Computed values

Cd₂SiGeAs₄ (I4̄, no. 82); WC; heat of formation -0.07 eV per atom
MoWO₄ (Cm, no. 8), nanosheet, 3-layer; PBE+D3(BJ); mean NN distance 2.030 Å; height difference Δz between the highest and lowest atoms 12.49 Å; mean spacing of neighbouring layers 5.012 Å
AlWSb (Fmm2, no. 42); AM05; electronic density of states near the Fermi level (within about 0.4 eV) 0.196 states/eV per atom
aluminum chloride (C2/m, no. 12), nanosheet, 2-layer; vdW-DF-cx; E_vac − E_CBM 2.57 eV
ZnCdTe₂ (I4̄2d, no. 122), (110) face, film thickness 11.1 Å; GGA-PBEsol; ionization potential 5.21 eV
wurtzite aluminum phosphide; LAK; calculated VBM–CBM gap 2.67 eV [measured: AlP (zincblende, F-43m): band gap 2.41 eV (300 K, indirect)]
BiSb₃SeTe₅ (Cm, no. 8), P atom occupying a Se lattice site, substitution level 1/4; revPBE+D3(BJ); energy of substitution 1.16 eV
TiZrN₂ (R3̄m, no. 166); PET-OMAD-S (machine-learned potential); heat of formation -1.92 eV per atom
Rb₂GeSe₃ (C2/m, no. 12), I atom occupying a Se lattice site (site 1 of 3), 16.7% I doping; optB88-vdW (remark: doubtful); total magnetic moment per cell 0.475 Bohr magnetons; largest atomic spin magnetic moment 0.108 Bohr magnetons
B20 CoSi (P213), In substituting for Si, 1 in 16; PET-OMat-S+D3(BJ) (machine-learned potential); energy of substitution 2.74 eV
Sb2SeTe2 (R3m), sheet, 2 layers; vdW-DF-cx (remark: doubtful); E_vac − E_CBM 5.02 eV
Al2Ga4P2As3Sb (Cm); GFN1-xTB (tight binding); bulk elastic modulus 63 GPa
Bi₄Sb₄S₆Te₅Se (Pm, no. 6); rev-vdW-DF2; ΔH_mix relative to Bi₂Sb₂S₃Te₃ (R3m) and Bi₂Sb₂S₃Se₃ (R3m) -3.534 meV/atom
ZnCdO₂ (R3m, no. 160), Cl atom occupying an O lattice site (next to 3 Cd and 1 Zn), substitution level 1/14; GGA-PBEsol (remark: doubtful: it includes the strain energy of another functional's geometry); energy of substitution 1.10 eV
AgCd (Pm-3m); PET-OMAD-S (machine-learned potential); average volume per atom 18.1 A^3/atom [measured: volume 18.46 Å³/atom (diffraction)]
indium arsenide, Mg atom occupying an In lattice site, 25% Mg doping; WC (remark: doubtful: a missing or small moment may come from starting with too little spin, or none); total magnetic moment per cell 0.000 Bohr magnetons; largest atomic spin magnetic moment 0.000 Bohr magnetons